First-principles data

formula  space group  case  expt.  functional  remark  result
A-type scandia (0001)  -  film thickness 11.1 Å  -  PBEsol  -  IP 7.0 eV
CrMn2Se3  Immm  (100) surface, 7.4 Å film  -  PBEsol  -  calculated energy gap 0.0 eV
BaSr2ZrTi2O9  P-3m1  -  -  MACE-MPA-0+D3(BJ) (machine-learned potential)  -  elastic tensor component C44 102.6 GPa; Γ-point frequency of the computational cell's topmost phonon branch 818.2 cm-1; VRH Poisson's ratio 0.255; aggregate compressional wave velocity V_P 7.441 km/s; polycrystalline shear wave velocity 4.268 km/s; θ_D from elastic constants 599.2 K
orthorhombic osmium diboride (100)  -  film thickness 4.3 Å  -  PBEsol  -  N(E) within ~0.2 eV of E_F 0.357 states/eV per atom
Sc₂CuGeN₄ (112̄0)  P6̄m2, #187  film thickness 5.1 Å  -  PBEsol  -  specific surface energy 1.2 J/m^2
rock-salt YN  Fm-3m  (001) surface, 9.7 Å film  -  PBE  doubtful: it includes the strain energy of another functional's geometry  specific surface energy 1.0 J/m^2
B4 magnesia  -  -  MgO (Fm-3m): volume 9.33 Å³/atom (298 K, diffraction)  rigid-ion Morse (force field)  -  mean atomic volume 12 A^3/atom
Sr₂HfTiO₆ (strontium hafnium titanium oxide)  I4/m, #87  -  -  SevenNet-l3i5 (machine-learned potential)  doubtful: the cell and its end members may not have kept one structure  ΔH_mix relative to SrTiO₃ (I4/mcm) and SrHfO₃ (I4/mcm) 10.19 meV atom⁻¹
HgZn₄S₃Se₂  Cm, #8  neutral antisite Hg on the Zn sublattice (Hg_Zn) (site 4 of 4), 30-atom supercell, elemental reference states  -  r2SCAN  doubtful: it includes the strain energy of another functional's geometry  formation enthalpy 1.7 eV
MgPbI4  P-3m1  neutral I vacancy (next to 3 Pb), 24-atom cell, from the pure elements  -  LDA  doubtful: it includes the strain energy of another functional's geometry  formation enthalpy 2.9 eV
MgScZr₆Si₈ (magnesium scandium zirconium silicide)  C2, #5  -  -  WC  -  N(E) within ~0.4 eV of E_F 0.415 states/eV per atom; ΔH_mix relative to ScZr₃Si₄ (Imm2) and MgZr₃Si₄ (Imm2) 7.306 meV atom⁻¹
3R graphite (carbon)  -  2D form, 2L  C (monolayer graphene, P63/mmc): work function 4.52 eV (monolayer, scanning Kelvin probe force microscopy)  HSE06  doubtful  work function Φ 4.3 eV